DFT results

HSE06@PBE predicts that Sn3GeO8 (Cmmm) has a theoretical direct gap E_g,dir of 2.685 eV.
LDA predicts that tetragonal sodium magnesium zinc arsenide Na2MgZnAs2 (P-4m2) (-1% (001) biaxial strain) has a theoretical direct gap E_g,dir of 0.425 eV.
r2SCAN gives monoclinic GeSn2N4 (P21/m) a theoretical direct gap E_g,dir of 0.935 eV.
When ZnS (sphalerite, F-43m) at ambient pressure is measured, the band gap is 3.54 eV (298 K). HSE06@PBE gives zinc-blende ZnS (F-43m) (at 4 GPa) a theoretical direct gap E_g,dir of 3.418 eV.
As measured, unstrained SiC (3C, F-43m) has a smallest direct gap of 6.0 eV (298 K). GW (G₀W₀@PBE) gives 4H-SiC (-2% [0001] uniaxial strain) a theoretical direct gap E_g,dir of 4.377 eV.
As measured, unstrained TiO2 (anatase, I41/amd) has a smallest direct gap of 3.5 eV. PBE gives cubic titanium oxide TiO2 (Fm-3m) (keeping the ZrO2 lattice) a theoretical direct gap E_g,dir of 1.404 eV.
LDA predicts that rhombohedral lanthanum gallium aluminum oxide La2GaAlO6 (R-3) has a theoretical direct gap E_g,dir of 4.333 eV.
As measured, Fe2O3 (R-3c) has a smallest direct gap of 2.58 eV (corundum, photoelectrochemical spectral response). PBE gives α-Fe2O3 (R-3c) (remark: doubtful: the run may have ended in a false, metastable or unconverged electronic or spin state) a theoretical direct gap E_g,dir of 0.402 eV.
r2SCAN+rVV10 predicts that cubic lead titanium tin oxide Pb2TiSnO6 (Fm-3m) has a theoretical direct gap E_g,dir of 2.978 eV.
HSE06@PBE gives monoclinic tantalum iridium oxide TaIrO4 (P21/c) (pressure: 10 GPa) a theoretical direct gap E_g,dir of 2.052 eV.
HSE06@PBE gives monoclinic cadmium zinc selenide Cd3ZnSe4 (P21) (+1% [001] uniaxial strain) a theoretical direct gap E_g,dir of 1.553 eV.
PBE predicts that InGaPAs (R3m) has a theoretical direct gap E_g,dir of 0.154 eV.
HSE06@PBE gives orthorhombic Li2HOCl (Pnma) a theoretical direct gap E_g,dir of 6.982 eV.
Experimentally, unstrained HfO2 (monoclinic, P21/c) has a smallest direct gap of 5.61 eV (powder, 300 K, diffuse reflectance). HSE06@PBE predicts that monoclinic HfO2 ((001) biaxial strain, ε_∥ = +2%, ε_⊥ = 0) has a theoretical direct gap E_g,dir of 5.851 eV.
HSE06@PBE gives rhombohedral GaAlAsSb (R3m) (+3% (0001) biaxial strain) a theoretical direct gap E_g,dir of 0.751 eV.
HSEsol gives monoclinic MoCrO5S (Pm) (-1.5% (001) biaxial strain) a theoretical direct gap E_g,dir of 2.189 eV.
LDA gives an atomically thin sheet of GeSb2Te4 (+2% uniaxial strain along the shortest lattice vector) a theoretical direct gap E_g,dir of 0.394 eV.
PBEsol+D3(BJ) gives CsKAu2 (P4/mmm) (on the lattice of CsRbAu2) a theoretical direct gap E_g,dir of 1.585 eV.
HSE06@PBE predicts that orthorhombic lead bromide PbBr2 (Pnma) (-1% [100] uniaxial strain) has a theoretical direct gap E_g,dir of 3.353 eV.
Experiment gives BN (hexagonal (h-BN), P63/mmc) a smallest direct gap of 6.45 eV (film, doped, 300 K, photocurrent excitation spectroscopy). GW (G₀W₀@LDA) gives w-BN (P63mc) (-1% (11-20) biaxial strain) a theoretical direct gap E_g,dir of 10.43 eV.
r2SCAN predicts that trigonal SiH (P-3m1) (-1% (0001) biaxial strain) has a theoretical direct gap E_g,dir of 2.400 eV.
HSE06@PBE predicts that In4P3As (Amm2) (+1% uniaxial strain along [001]) has a theoretical direct gap E_g,dir of 1.013 eV.
r2SCAN gives vacancy-ordered double perovskite Rb2TeCl6 (Fm-3m) a theoretical direct gap E_g,dir of 3.002 eV.
LDA gives tetragonal scandium gallium aluminum nitride ScGa2AlN4 (P-42m) a theoretical direct gap E_g,dir of 3.004 eV.